Calculated properties

Formula; Symmetry; Case; Method; Remark; Result; expt.
HfTeSe; -; nanosheet; CHGNet 0.3.0 (machine-learned potential); -; average in-plane Young's modulus of the sheet 19.09 N/m; -
Hf2NbN3; Immm; -; DFT-PBEsol; -; formation energy from the elements -1.68 eV/atom; -
scheelite-type silver perrhenate(001) surface; -; 11.3 Å thin film; SCAN; doubtful: it includes the strain energy of another functional's geometry; surface formation energy 0.31 J m⁻²; -
rock-salt PbTe; Fm-3m; -; optB88-vdW; -; atomic volume 35.1 Å³ per atom; volume = 33.36 Å³/atom (120 K, diffraction)
B1 zinc oxide(110) surface; -; 6.1 Å thin film; PBE+D3; doubtful: it includes the strain energy of another functional's geometry; surface formation energy 1.69 J m⁻²; -
monoclinic MoSTe; Cm; nanosheet, 1 ML; rVV10; -; computed band gap 1.25 eV; -
tetragonal GaAlAg2S4; I-4; Al_Ga⁰, 32-atom supercell; DFT-r2SCAN; -; "average outward breathing displacement of the defect's nearest neighbours -0.027 Å; largest displacement of a host atom 0.034 Å"; -
cubic manganese; Fm-3m; -; WC; -; DOS within ~0.4 eV of EF 1.411 states/eV per atom; -
orthorhombic Ti3Hf2N5; Immm; -; DFT-PBEsol; -; "lattice constant a 3.067 Å; cell length b 4.348 Å; unit cell dimension c 15.30 Å; density ρ 9.290 g cm⁻³; mean NN distance 2.136 Å; shortest interatomic distance 2.102 Å"; -
trigonal In3NPAs(11-20) surface; P3m1; 6.1 Å thin film; DFT-PBE; -; surface formation energy 0.45 J m⁻²; -
cubic K4Br3Cl; Im-3m; -; PET-OMat-S (machine-learned potential); -; "vt (polycrystal) 1.604 km/s; elastic Debye temperature θD 168.4 K"; -
orthorhombic GeZrO4(100) surface; Cmmm; 9.9 Å thin film; HSE06@PBE; -; computed band gap 2.21 eV; -
trigonal WSSe; P-3m1; v_W⁰, 24-atom supercell; DFT-PBEsol; doubtful: the moment doesn't fit the electron count, so bands are partly filled on this k-mesh; "net spin magnetization integrated over the cell 0.999 μB; largest atomic spin magnetic moment 0.101 μB"; -
trigonal Zr4V3TaC4N4; P3m1; -; DFT-r2SCAN; doubtful: it includes the strain energy of another functional's geometry; ΔH_mix relative to TaZrCN (P3m1) and VZrCN (P3m1) -0.294 meV per atom; -
chromium vanadate-III; -; -; PBE0; -; "computed gap between the highest occupied and lowest unoccupied levels 3.876 eV; largest atomic spin magnetic moment 2.880 μB"; ordered moment = 2.1 μB (for Cr, 4.2 K)
Nb; Im-3m; -; WC; -; atomic volume 17.6 Å³ per atom; volume = 18.07 Å³/atom (diffraction)
monoclinic MoSeTe; Pm; nanosheet, thickness of 2 layers; optB88-vdW; doubtful; E_vac − EF 4.57 eV; -
tetragonal In2Pd(010) surface; I4/mmm; 7.3 Å thin film; DFT-PBEsol; -; E_vac − EF 4.44 eV; -
chalcopyrite copper gallium diselenide; -; Mg_Cu, dopant: Mg, 25%; DFT-r2SCAN; -; "lattice constant a 5.700 Å; unit cell dimension c 11.37 Å; average distance from the impurity site to the 4 nearest atoms 2.568 Å; relative variation of the volume per atom 5.740 %"; -
monoclinic Al3GaSc2N6; C2/m; -; DFT-PBE; -; atomic volume 9.7 Å³ per atom; -
orthorhombic SiSn(100) surface; Pmma; 8.3 Å thick hydrogen-passivated film; DFT-HSE06; -; computed min. direct gap 1.720 eV; -
orthorhombic NiPtCoMn; Pmm2; -; DFT-PBEsol; -; formation energy from the elements -0.06 eV/atom; -
Fe2Ni4LiZnAl4; Pm; -; DFT-PBEsol; -; net spin moment 0.11 μB/atom; -
monoclinic SnGeO4(010) surface; P2_1/c; 9.8 Å thin film; DFT-PBE; -; electron affinity (EA) 6.40 eV; -
rhombohedral CrAuS2(11-20) surface; R-3m; 7.1 Å thin film; DFT-PBE; -; net spin moment 0.75 μB/atom; -
hexagonal CoMn(11-20) surface; P-6m2; 4.9 Å thin film; PET-OMat-S (machine-learned potential); -; surface formation energy 2.83 J m⁻²; -
InGa3Al2N6; Cm; Mn substituting for Al (site 1 of 2), 25% Mn; DFT-PBE; -; "net spin magnetization integrated over the cell 4 μB; largest atomic spin magnetic moment 3.085 μB"; -
Bh-ordered PtCo(11-20) surface; -; 6.7 Å thin film; DFT-PBEsol; -; E_vac − EF 5.01 eV; -
copper; -; thin (111)-oriented layer, ca. 8 Å thick, outermost copper exchanged for aluminum; LDA (VWN); -; DOS within ~0.2 eV of EF 0.314 states/eV per atom; -
rhombohedral Bi2Te2S; R-3m; nanosheet, 1 ML; DFT (LDA); -; electron effective mass 0.08 m₀; -
trigonal SnSiGe2; P3m1; v_Ge⁰ (site 2 of 4), 32-site supercell, all Δμ = 0 relative to the elemental phases; DFT-PBE; -; defect formation energy 2.20 eV; -
zinc blende cadmium oxide(110) surface; -; 7.2 Å thin film; PBE+SOC; -; electron affinity (EA) 4.73 eV; -